According to r2SCAN+rVV10, a substitutional Pb impurity at the In site (site 2 of 6) in In6Te3Se2S in P3m1, #156 (1-in-24 replacement) (remark: doubtful: the moment doesn't fit the electron count, so bands are partly filled on this k-mesh) has a total spin moment m_s of the cell of 0.778 Bohr magnetons and a maximum local spin moment of 0.119 Bohr magnetons.
At the GGA-PBE level, rutile TiO2 shows a unit cell dimension a of 4.648 Å, a lattice parameter c of 2.970 Å, a crystal density of 4.135 g/cm^3, an average nearest-neighbor distance of 1.962 Å and a shortest nearest-neighbor distance of 1.962 Å. In experiments on it, a = 4.59, c = 2.96 Å (powder, X-ray diffraction) and the density is 4.26 g/cm³ (rutile, white pigment).
According to MACE-MPA-0 (machine-learned potential), BiAgPI in R3m, #160 has a bulk modulus K of 21 GPa.
According to GGA-PBEsol, a substitutional N impurity at the C site (site 3 of 6) in TaSiC2 in P3m1, #156 (1-in-18 replacement) has an energy of substitution of -2.0 eV.
At the GGA-PBE level, fcc Au(111) (4.7 Å slab) (remark: doubtful: it includes the strain energy of another functional's geometry) shows a surface formation energy of 0.5 J m-2. When Au (fcc, Fm-3m) is measured, the mean surface energy is 1.4 J/m² (solid surface tension).
According to r2SCAN meta-GGA, B substituting for Ge in BaHgGeSe4 in Ama2 (1 in 4) has a total spin moment m_s of the cell of 1 Bohr magnetons and a maximum local spin moment of 0.284 Bohr magnetons.
According to vdW-DF2, B2 MnNi(110) in Pm-3m, #221 (10.1 Å slab) has a DOS within ~0.2 eV of E_F of 0.573 states/eV per atom, a spin polarization around the Fermi energy of -35.89 % and a maximum local spin moment of 3.827 Bohr magnetons.
According to PBE+D3(BJ), an isolated sheet of BiSbSe2Te in R3m, #160 (layer count 2) has a valence band maximum below the vacuum level of 5.3 eV.
At the HSE06@PBE level, the (010) surface of HfZrO4 in P21/m (5.4 Å film) shows a calculated energy gap of 5.6 eV.
At the DFT-LDA level, BiIn2(11-20) in P-6m2, #187 (13.6 Å slab) shows a DOS within ~0.2 eV of E_F of 0.513 states/eV per atom.
According to DFT-LDA, a neutral vacancy on the K sublattice in SnK2O3 in Pnma, #62 (simulation box of 24 atoms) has a total spin moment m_s of the cell of 1 Bohr magnetons and a maximum local spin moment of 0.313 Bohr magnetons.
At the DFT-LDA level, Pb2Mg(11-20) in P-6m2, #187 (6.9 Å slab) (remark: doubtful: it includes the strain energy of another functional's geometry) shows a surface formation energy of 0.5 J m-2.
According to PBE+D3(BJ), an isolated sheet of SnSeTe in P3m1, #156 (1-layer slab) has a DOS within ~0.2 eV of E_F of 0.404 states/eV per atom.
At the GGA-PBEsol level, the neutral Mg self-interstitial in Mg2NCl in R-3m, #166 (simulation box of 28 atoms) shows a maximum change in position of a host atom of 1.646 Å.
According to GGA-PBE, Ti2SrBaO6 in R3m, #160 has a low-frequency dielectric constant of 56. In the lab, Ba0.5Sr0.5TiO3 (alloy, Pm-3m) shows a static permittivity of 1994 (ceramic, 298 K, at 100 MHz).
According to SCAN, a neutral interstitial H atom in B2PAs in P-4m2, #115 (simulation box of 32 atoms) has a total spin moment m_s of the cell of 1 Bohr magnetons and a maximum local spin moment of 0.260 Bohr magnetons.
According to GGA-PBEsol, ilmenite-type SnZnO3 in R-3, #148 has a low-frequency dielectric constant of 14.
At the GGA-PBE level, the (11-20) surface of AlVC2 in R3m (9.8 Å film) shows an electron affinity (EA) of 3.8 eV.
According to r2SCAN meta-GGA, an isolated sheet of CdCl2 in R-3m, #166 (1-layer slab) (remark: doubtful: it includes the strain energy of another functional's geometry) has a ΔE_f of -1.4 eV/atom.
According to GGA-PBEsol, BiIn(001) in P4/nmm, #129 (19.6 Å slab) has a work function of 4.4 eV.
At the rVV10 level, SnGeBi4Te8 in C2/m shows a m_h* (harmonic average over directions) of 0.101 m_e.
According to GGA-PBEsol, the (110) surface of AgCu2Al3 in P2/m (9.5 Å film) has a surface formation energy of 0.9 J m-2.
At the GGA-PBEsol level, a (110) slab of Mo (approximately 9 Å thick, with Fe on the outermost Mo sites) shows a DOS within ~0.2 eV of E_F of 1.047 states/eV per atom, a spin polarization around the Fermi energy of -22.32 % and a maximum local spin moment of 2.606 Bohr magnetons.
At the PBE+D3(BJ) level, an isolated sheet of GaTlSeTe in R3m, #160 (layer count 3) shows an average nearest-neighbor distance of 2.657 Å, a vertical height h between the lowest and highest atoms of 21.91 Å and an average layer-to-layer distance of 8.312 Å.
At the r2SCAN meta-GGA level, TaNaO3 in R-3, #148 shows a low-frequency dielectric constant of 12. Experiment gives TaNaO3 (Pnma) a static permittivity of 113.8 (polycrystal, microwave measurement at 3.52 GHz).
At the r2SCAN+rVV10 level, ordered Ge0.5Si0.5O2 in Cmmm, #65 shows a calculated largest energy gap near the Fermi level of 3.837 eV and a calculated HOMO-LUMO gap of 3.837 eV.
According to PET-MAD-S 1.6+D3(BJ) (machine-learned potential), InGaAsSb in R3m, #160 has an average volume per atom of 28 Å^3/atom.
According to r2SCAN meta-GGA, VNb2Si6(001) in C222, #21 (19.5 Å slab) has a DOS within ~0.2 eV of E_F of 0.573 states/eV per atom.
According to revPBE+D3, a neutral vacancy on the N sublattice (next to 3 Al and 1 Ga) in Al3GaIn2N6 in Cm, #8 (simulation box of 36 atoms) (remark: doubtful: the moment doesn't fit the electron count, so bands are partly filled on this k-mesh) has a total spin moment m_s of the cell of 0.850 Bohr magnetons and a maximum local spin moment of 0.163 Bohr magnetons.
According to AM05, a substitutional Sb impurity at the Si site (site 2 of 2) in SnSi2N4 in P21/m, #11 (1-in-8 replacement) (remark: doubtful: it includes the strain energy of another functional's geometry) has an energy of substitution of 5.6 eV.
According to GGA-PBEsol, TaVO4(010) in Cmmm, #65 (10.0 Å slab) has a total magnetic moment per atom of 0.3 μB per atom.
At the GGA-PBE level, Pd3Ir in Pm-3m, #221 shows a ΔE_f of 0.1 eV/atom.